ilmenite cadmium metastannate, R-3 order with 25% unlike pairs
functional: r²SCAN
volume per atom: 13.0 A^3/atom

TiHfCa2O6 (I4/m), at 3 GPa
functional: r²SCAN
volume per atom: 11.8 A^3/atom

In3NAsSb (Cm)
functional: SevenNet-0 (machine-learned potential)
volume per atom: 26.5 A^3/atom

VMo2S4 (C2/m)
functional: PBEsol
volume per atom: 15.3 A^3/atom
measured: volume = 16.03 Å³/atom (diffraction)

MnFe4Co15 (P4/mmm)
functional: PET-OMat-S (machine-learned potential)
volume per atom: 11.0 A^3/atom

Ni3CoZr2Ge3 (Amm2), +1% biaxial strain in the (001) plane
functional: r²SCAN+SOC
volume per atom: 14.3 A^3/atom

C10H14O4Pt (P-1), -1.6% biaxial strain in the (001) plane
functional: r²SCAN+D3(BJ)
volume per atom: 8.9 A^3/atom
measured: unstrained C10H14O4Pt (P-1): volume = 9.54 Å³/atom (200 K, diffraction)

VNiO3 (R-3)
functional: MACE-MPA-0 (machine-learned potential)
volume per atom: 10.3 A^3/atom

BaSBr (C2/m)
functional: PBEsol
volume per atom: 32.1 A^3/atom

Y2C3N6 (C2/m)
functional: PET-MAD-S 1.6 (machine-learned potential)
volume per atom: 12.8 A^3/atom

zinc(II) oxide (P3m1), +1.2% uniaxial strain along [11-20]
functional: r²SCAN
volume per atom: 11.9 A^3/atom
measured: unstrained ZnO (P63mc): volume = 11.90 Å³/atom (298 K, diffraction)

CdZn4O5 (Immm), +1.5% uniaxial strain along [010]
functional: PBEsol
volume per atom: 10.5 A^3/atom